Calculated properties

rhombohedral PtTe [R-3m, rhombohedral] by rev-vdW-DF2 -> volume per atom 23.2 Å³ per atom [observed: volume 22.65 Å³/atom (diffraction)]
La2CrGa10 [I4/mmm] by DFT-PBE -> volume per atom 20.1 Å³ per atom
rhombohedral Mg2AsI [R3m, rhombohedral], pressurized to 2 GPa by DFT (LDA) -> volume per atom 28.3 Å³ per atom
rhombohedral CdPbTe2 [R-3m, rhombohedral], under uniaxial strain of -1.2% in the [0001] direction by DFT (LDA) -> volume per atom 29.0 Å³ per atom
CdZnS2 [P3m1] by DFT-r2SCAN -> volume per atom 22.4 Å³ per atom
CoNi2Si6 [I4/mmm] by CHGNet 0.3.0 (machine-learned potential) -> volume per atom 13.0 Å³ per atom
trigonal PbSi5C6 [P3m1, trigonal], (10-10) biaxial strain, ε = -0.8% by PET-MAD-S 1.6 (machine-learned potential) -> volume per atom 11.5 Å³ per atom
2H-silicon carbide [P63mc, hexagonal], (0001) biaxial strain, ε = +3% by DFT-PBE -> volume per atom 11.1 Å³ per atom [observed: unstrained SiC (P63mc): volume 10.34 Å³/atom (diffraction)]
cubic perovskite WLiO3 [Pm-3m, cubic] by PBE+U -> volume per atom 11.8 Å³ per atom
rhombohedral GaP (gallium phosphide) [R-3m, rhombohedral], (11-20) biaxial strain, ε = +1% by GFN1-xTB (tight binding) -> volume per atom 23.9 Å³ per atom [observed: unstrained GaP (F-43m): volume 20.24 Å³/atom (diffraction)]
rhombohedral Ti3W [R-3m, rhombohedral] by DFT-r2SCAN -> volume per atom 16.4 Å³ per atom
ReO3-type tungsten trioxide by DFT (LDA) -> volume per atom 13.6 Å³ per atom [observed: WO3 (P21/c): volume 13.22 Å³/atom (diffraction)]
LiCoCrF6 [P-31c] by PBE+U -> volume per atom 11.1 Å³ per atom
tetragonal BiLiK2Cl6 [P4/mmm, tetragonal] by DFT-PBEsol -> volume per atom 29.7 Å³ per atom
Hf2CN [C2/m], C2/m order by DFT-PBE -> volume per atom 12.1 Å³ per atom
tetragonal Pb2ZrTiO6 (PZT 50/50) [P4mm, tetragonal] by DFT-PBEsol -> volume per atom 13.4 Å³ per atom